Calculated properties

Nb2S5 (I4/mmm) by PBEsol => atomic volume 34 Å³/atom
Co3NiSi8 (C2/m) by PET-MAD-S 1.6 (machine-learned potential) => atomic volume 13 Å³/atom
Zn2SeS (P-4m2), (001) biaxial strain, ε = -1% by PBE+D3(BJ) => atomic volume 21 Å³/atom
AuBS2 (P3m1) by PBEsol => atomic volume 16 Å³/atom
Zn2SeTe (R3m) by AM05 => atomic volume 26 Å³/atom
CoNi3 (R-3m), (0001) biaxial strain, ε = -1.5% by LDA => atomic volume 10 Å³/atom
trigonal selenium by PBE (remark: doubtful) => atomic volume 29 Å³/atom; vs lab value: volume 26.10 Å³/atom (diffraction)
PbMgSSe (Pmm2) by r2SCAN => atomic volume 30 Å³/atom
Pb4SSe2Te (Cm), (100) biaxial strain, ε = -1.5% by GFN1-xTB (tight binding) => atomic volume 26 Å³/atom
TiWC2 (R-3m) by r2SCAN => atomic volume 10 Å³/atom
Pt8Bi2Te (P4/mmm), at a pressure of 4.5 GPa by PET-OMAD-S (machine-learned potential) => atomic volume 18 Å³/atom
AgBiGe2P4 (I-4), +2% biaxial strain in the (001) plane by LDA => atomic volume 22 Å³/atom
Sn3GeO8 (Pmmm) by rigid-ion Morse (force field) => atomic volume 11 Å³/atom
CoZn (P-6m2) by PBEsol => atomic volume 12 Å³/atom
SnSi3C (C2/m) by PBE => atomic volume 17 Å³/atom
H-lanthanum borate, uniaxial strain ε = +2% along [001] by PBE+D3 => atomic volume 13 Å³/atom; vs lab value: unstrained LaBO3 (P21/m): volume 12.86 Å³/atom (diffraction)